First-principles data

Task: estimate the DFT-PBEsol result for Ag3InO2 in Pmma.
Answer: ΔE_f -0.17 eV atom⁻¹

Q: What does DFT-PBE give for Nb2PbCaO6 in P4/mmm (remark: doubtful: it includes the strain energy of another functional's geometry)?
A: The ΔE_f is -2.35 eV atom⁻¹.

Task: estimate the DFT-PBEsol result for Ga6AlP4As3 in R3m.
Answer: ΔE_f -0.38 eV atom⁻¹

Task: estimate the DFT-PBE result for Al2B4N5P in Cm (remark: doubtful: it includes the strain energy of another functional's geometry).
Answer: ΔE_f -0.66 eV atom⁻¹

Task: estimate the PET-OMAD-S (machine-learned potential) result for Ta3Al4C6 in R-3m.
Answer: ΔE_f -0.33 eV atom⁻¹

Q: What does DFT-PBEsol give for Nb2TiHfN4 in Pmm2?
A: The ΔE_f is -1.60 eV atom⁻¹.

Q: What does DFT-PBEsol give for fluorite-type LaH2 in Fm-3m (initially fluorite-type)?
A: The ΔE_f is -0.68 eV atom⁻¹.
In the lab, LaH2 (Fm-3m) shows a formation enthalpy of -208 kJ/mol (roughly).

Q: What does PBE+D3(BJ) give for Ga2ZnS4 in P-42m?
A: The ΔE_f is -0.82 eV atom⁻¹.

Q: What does DFT-PBEsol give for HfN in P63/mmc?
A: The ΔE_f is -2.13 eV atom⁻¹.
In experiments on HfN (B1, Fm-3m), the formation enthalpy is -88.2 kcal/mol (298 K).

Q: What does DFT-PBEsol give for FeLu2CaO6 in R-3?
A: The ΔE_f is -2.81 eV atom⁻¹.

Q: What does DFT-r2SCAN give for Na2SiO3 in Cmc21 (remark: doubtful: it includes the strain energy of another functional's geometry)?
A: The ΔE_f is -2.59 eV atom⁻¹.
Experimentally, it has a formation enthalpy of -1528 kJ/mol (298.16 K, crystalline).

Task: estimate the SevenNet-l3i5 (machine-learned potential) result for Li2GeTeO6 in R3.
Answer: ΔE_f -1.51 eV atom⁻¹

Task: estimate the DFT-PBEsol result for La4MgP4O in P-43m.
Answer: ΔE_f -1.55 eV atom⁻¹

Q: What does DFT-PBE give for Cu6CrTa in P21/m?
A: The ΔE_f is 0.18 eV atom⁻¹.

Q: What does DFT-PBE give for Zr2PbBaO6 in Pm (remark: doubtful: it includes the strain energy of another functional's geometry)?
A: The ΔE_f is -2.87 eV atom⁻¹.

Task: estimate the PET-OMat-S (machine-learned potential) result for Pb5S4Te in I-4m2.
Answer: ΔE_f -0.36 eV atom⁻¹

Task: estimate the DFT-PBEsol result for In2GeSiO7 in Cm.
Answer: ΔE_f -2.02 eV atom⁻¹

Task: estimate the DFT-r2SCAN result for Ga4NAs2Sb in Pmm2.
Answer: ΔE_f -0.16 eV atom⁻¹

Q: What does DFT-PBEsol give for GeSb2S4 in I-4m2?
A: The ΔE_f is -0.22 eV atom⁻¹.

Q: What does DFT-PBE give for YScSi2O7 in C2 (remark: doubtful: it includes the strain energy of another functional's geometry)?
A: The ΔE_f is -3.19 eV atom⁻¹.

Task: estimate the PBE+D3(BJ) result for Al2SeS in P-6m2.
Answer: ΔE_f -0.78 eV atom⁻¹

Task: estimate the DFT-PBEsol result for AlNiCoPt in P4mm.
Answer: ΔE_f -0.31 eV atom⁻¹

Task: estimate the DFT-PBEsol result for Ti4Co7Ge6 in Im-3m.
Answer: ΔE_f -0.59 eV atom⁻¹

Task: estimate the DFT-PBE result for Zr3HfS8 in Pmmm.
Answer: ΔE_f -1.26 eV atom⁻¹

Q: What does DFT-PBE give for ScCu2GaO4 in P-3m1?
A: The ΔE_f is -1.82 eV atom⁻¹.

Q: What does PET-OMat-S (machine-learned potential) give for Ag2Pb in Fm-3m?
A: The ΔE_f is 0.26 eV atom⁻¹.

Task: estimate the DFT-r2SCAN result for Fe2HfC in Fm-3m (remark: doubtful: it includes the strain energy of another functional's geometry).
Answer: ΔE_f 1.00 eV atom⁻¹

Task: estimate the DFT-PBEsol result for PbK2GeO4 in C2.
Answer: ΔE_f -1.60 eV atom⁻¹

Task: estimate the BLYP result for BiAlNi6 in Pmm2 (remark: doubtful: it includes the strain energy of another functional's geometry).
Answer: ΔE_f -0.02 eV atom⁻¹

Q: What does DFT (LDA) give for Sn7PbO8 in Cm (remark: doubtful: it relaxed to a cell whose proportions differ from the given one's by over 8%)?
A: The ΔE_f is -1.38 eV atom⁻¹.

Q: What does LAK give for VWO5 in I4mm (remark: doubtful: it includes the strain energy of another functional's geometry)?
A: The ΔE_f is -2.30 eV atom⁻¹.

Q: What does DFT (LDA) give for CuSbTe2 in R3m?
A: The ΔE_f is 0.15 eV atom⁻¹.